Computed values

r²SCAN+rVV10 predicts that CrW₃C₂N₂ (P3m1, trigonal) has a DOS near EF (about ±0.2 eV) of 0.324 states/eV per atom.
DFT (PBEsol) gives the tungsten vanadium oxide W₂VO₆ (P4₂/mnm, tetragonal) (remark: doubtful) a bulk modulus K of 278 GPa.
DFT (PBEsol) predicts that EuAgSeF (P4/nmm, tetragonal) (remark: doubtful: the average over energy may be far from the value at the Fermi level itself, and can even change the other way) has a DOS near EF (about ±0.2 eV) of 2.553 states/eV per atom.
HSE06 hybrid DFT predicts that Ta3PdAu2 (P4/mmm) has an average volume per atom of 17 Å^3/atom.
PET-OMat-S (machine-learned potential) gives As₂TeSeBr₂ (Pm, monoclinic) (Pm atomic arrangement with 62% mixed pairs) (remark: doubtful: it includes the strain energy of another functional's geometry) an energy per atom referenced to the Pm-ordered phase with 46% unlike pairs of 128.5 meV/atom.
PBEsol+D3(BJ) predicts that C₁₁H₇AuIN (P1̄, triclinic) (at a pressure of 8 GPa) has a calculated min. direct gap of 1.946 eV.
HSE06 hybrid DFT predicts that the lithium barium bismuth oxide LiBa₄Bi₃O₁₂ (Im3̄m, cubic) (+2% uniaxial strain parallel to [111]) has an a-axis length of 8.512 angstrom, a theoretical density of 7.409 g cm⁻³, an average nearest-neighbor distance of 2.248 angstrom, a shortest Ba–neighbor distance in the first coordination shell of 2.971 angstrom, a largest Ba–ligand distance in the first coordination shell of 3.071 angstrom and a mean lateral strain ε_lat of -0.482 %.
rev-vdW-DF2 predicts that the hafnium titanium oxide Hf₃TiO₈ (Pmmm, orthorhombic) (at a pressure of 1.5 GPa) has an average volume per atom of 10 Å^3/atom.
MACE-MPA-0 (machine-learned potential) gives HfCuIr₂Co₂Al₂ (P4̄m2, tetragonal) (remark: without LO-TO splitting) a highest phonon wavenumber at q = 0 (without LO–TO splitting) of 341 cm^-1.
DD-RSH-CAM predicts that CH5NO2 (Pc) (at 2 GPa) has a calculated band gap of 9.6 eV.
r2SCAN meta-GGA predicts that the scandium indium sulfide ScInS₂ (R3m, rhombohedral) (at a pressure of 3 GPa) has an average volume per atom of 22 Å^3/atom.
HSE06 hybrid DFT gives the Au-In compound Au₅In₂ (Cccm, orthorhombic) (remark: doubtful: it includes the strain energy of another functional's geometry) a ΔHf of -0.2 eV/atom.
LDA (VWN) gives the indium arsenide InAs (P6₃/mmc, hexagonal) a calculated band gap of 0.0 eV. Experiment gives InAs (F-43m) a band gap of 0.35 eV (298 K).
CHGNet 0.3.0 (machine-learned potential) gives the Sr-Ni-Co-Sn compound SrNiCoSn₂ (P4/nmm, tetragonal) (biaxially strained by +0.5% in the (001) plane) a strain energy Es of 0.201 meV/atom and a mean biaxial stress (tension positive) of 0.324 GPa.
r2SCAN meta-GGA predicts that the La-Rh-Al-In compound La₄Rh₄AlIn (C2/m, monoclinic) has a ΔHf of -0.8 eV/atom.
DFT (PBEsol) predicts that CrPt12Zn3 (P4/mmm) (-1.5% biaxial strain in the (001) plane) has a DOS near EF (about ±0.4 eV) of 0.798 states/eV per atom, a spin polarization ratio near the Fermi energy of 16.59 %, a highest spin moment of any atom of 2.126 μ_B, a strain energy Es of 6.514 meV/atom and a mean biaxial stress (tension positive) of -5.031 GPa.
r²SCAN+rVV10 gives 2H-WS₂ (shear strain of +1.2% between the [112̄0] and [11̄00] directions) a hole effective mass mh* harmonically averaged over directions of 0.699 m_e. Experimentally, WS2 (single layer, P63/mmc) has a hole mass of 0.39 m_e (monolayer, film, 300 K, parabolic fit of ARPES bands).
SevenNet-0 (machine-learned potential) gives the V-W compound VW₈ (I4/mmm, tetragonal) a single-crystal elastic constant C44 of 25.78 GPa, a Poisson's ratio (Voigt–Reuss–Hill average) of 0.447, an aggregate compressional wave velocity VP of 4.426 km/s, a vt (polycrystal) of 1.368 km/s and a Debye temperature from elastic constants of 184.3 K.
MACE-MPA-0 (machine-learned potential) gives Ru2CoNiAl4 (P4/mmm) (remark: without LO-TO splitting) a highest phonon wavenumber at q = 0 (without LO–TO splitting) of 362 cm^-1.
DFT (PBEsol) predicts that the osmium oxide Os₉O₁₀ (P1̄, triclinic) has a ΔHf of -0.2 eV/atom.
vdW-DF2 gives CoCl3 (R-3) a single-crystal elastic constant C33 of 29.72 GPa, a single-crystal elastic constant C44 of 4.99 GPa and a Poisson's ratio (Voigt–Reuss–Hill average) of 0.281.
DFT (PBEsol) gives the potassium thulium sulfide KTmS₂ (R3̄m, rhombohedral) a DOS near EF (about ±0.2 eV) of 2.129 states/eV per atom, a Fermi velocity averaged over the Fermi surface of 0.475 10⁵ m/s, a spin polarization ratio near the Fermi energy of -95.41 % and a highest spin moment of any atom of 1.670 μ_B.
HSE12 predicts that the magnesium manganese selenide MgMnSe₂ (P4̄m2, tetragonal) (biaxially strained by +2% in the (001) plane) has a net magnetic moment μ of 1.2 μ_B/atom.
HSE06 hybrid DFT gives MgLiCuSnSTe₃ (P1, triclinic) an average volume per atom of 28 Å^3/atom.
MACE-MPA-0 (machine-learned potential) predicts that the Ti-Ir-Co compound Ti₆IrCo (I4/mmm, tetragonal) (shear strain of +2.25% between the [110] and [001] directions) has a strain energy Es of 1.824 meV/atom and a shearing stress of 1.667 GPa.
r2SCAN meta-GGA gives the calcium nickel fluoride CaNiF₆ (R3̄, rhombohedral) (remark: doubtful: two programs disagree under PBEsol) a reflectivity at 589 nm of 12.22 % and an index of refraction n for 589 nm light of 2.075.
DFT (PBEsol) predicts that the chromium vanadium phosphide CrV₃P₄ (Pm, monoclinic) (biaxially strained by -2% in the (001) plane) (remark: doubtful: the average over energy may be far from the value at the Fermi level itself, and can even change the other way) has a DOS near EF (about ±0.2 eV) of 0.562 states/eV per atom.
N12 gives Lu3CuSiSe7 (P63) (remark: doubtful: it includes the strain energy of another functional's geometry) a ΔHf of -1.1 eV/atom.
r²SCAN+rVV10 predicts that TlH₂N (P2₁/m, monoclinic) (biaxially strained by +1% in the (001) plane) (remark: doubtful: a label or description may not fit the structure that was computed) has an average volume per atom of 13 Å^3/atom.
DFT (PBEsol) gives the magnesium cadmium mercury telluride MgCdHg₂Te₄ (R3m, rhombohedral) a GH of 13.14 GPa, an E_VRH of 35.53 GPa, a single-crystal elastic constant C11 of 62.40 GPa, a single-crystal elastic constant C12 of 32.11 GPa, a single-crystal elastic constant C13 of 27.08 GPa and a single-crystal elastic constant C33 of 63.78 GPa.
rVV10 predicts that C₁₀H₁₀FeN₄O₁₀ (P1̄, triclinic) (at a pressure of 1.5 GPa) has a net magnetic moment μ of 0.1 μ_B/atom.
DFT (PBEsol) predicts that Ag₂HgGeO₄ (Ama2, orthorhombic) has a ΔHf of -0.7 eV/atom.